Simulation summary

PBEsol predicts that CuIn [R-3m] has an average volume per atom of 17.4 Å³/atom.
PBE gives tetragonal NbO4V [No. 119] (uniaxial strain ε = -0.75% along [001]) a N(E) within ~0.2 eV of EF of 0.537 states/eV per atom, an electron spin polarization in an energy window around EF of 89.41 %, a maximum spin magnetic moment on a single atom of 1.706 μ_B, a strain energy per atom of 0.392 meV/atom and a uniaxial normal stress (compression negative) of -0.732 GPa.
PBE gives Ni4B3 [C2/c] (+1% biaxial strain in the (001) plane) an average volume per atom of 8.6 Å³/atom. When unstrained Ni4B3 (C2/c) is measured, the volume is 8.52 Å³/atom (diffraction).
HSE06 gives tetragonal ordered CaSn0.5Ge0.5F4 [No. 99] (external pressure of 1 GPa) a theoretical bandgap of 4.72 eV.
PBEsol predicts that monoclinic ordered Sn0.75Si0.25O2 [No. 12] ((001) biaxial strain, ε = +1%) has an average volume per atom of 11.1 Å³/atom.
WC predicts that cubic O3SnSr [No. 221] (external pressure of 7.5 GPa) (remark: doubtful) has a hole effective mass (harmonic mean over directions) of 0.979 mₑ.
PBEsol gives orthorhombic CoIrNiTa [No. 47] a density of 15.89 g/cc, a mean nearest-neighbour distance of 2.603 Å, a cell length a of 3.671 Å, a lattice parameter b of 3.692 Å, a unit cell dimension c of 3.784 Å and an average of the 12 shortest interatomic distances from the Ta site of 2.627 Å.
MACE-MPA-0 (machine-learned potential) predicts that trigonal INi2P [No. 156] (remark: doubtful: it relaxed to a cell whose proportions differ from the given one's by over 8%) has an average volume per atom of 22.5 Å³/atom.
SevenNet-l3i5 (machine-learned potential) gives RbKRhF6 [F-43m] (+1.5% uniaxial strain along [001]) a strain energy per atom of 0.218 meV/atom and a uniaxial normal stress (compression negative) of 0.259 GPa.
mBJ predicts that monoclinic O3RbTa has a theoretical bandgap of 4.89 eV.
PET-OMAD-S (machine-learned potential) gives trigonal MgN2Sn [No. 156] (external pressure of 20 GPa) (remark: without LO-TO splitting) a maximum zone-center phonon frequency (no LO-TO splitting) of 730 cm^-1.
TPSS gives hexagonal MnNiP [No. 189] a theoretical bandgap of 0.00 eV.
PBE predicts that rhombohedral Bi2FeO6Ru [No. 146] ((0001) in-plane biaxial strain of +2%, no out-of-plane cell relaxation) has a theoretical bandgap of 0.00 eV.
PBE+D3(BJ) predicts that rhombohedral Bi2Te3 [No. 166] has an average volume per atom of 33.5 Å³/atom. In the lab, it shows a volume of 33.87 Å³/atom (diffraction).
PBE gives cubic Al2Mo [No. 225] a lowest optical phonon frequency at Γ (imaginary shown as negative) of 258.3 cm^-1.
rev-vdW-DF2 gives hexagonal PbSe2Zn [No. 187] (external pressure of 1 GPa) (remark: doubtful: the gap is so narrow that the bands may be crossed or inverted) a theoretical lowest direct bandgap of 0.158 eV.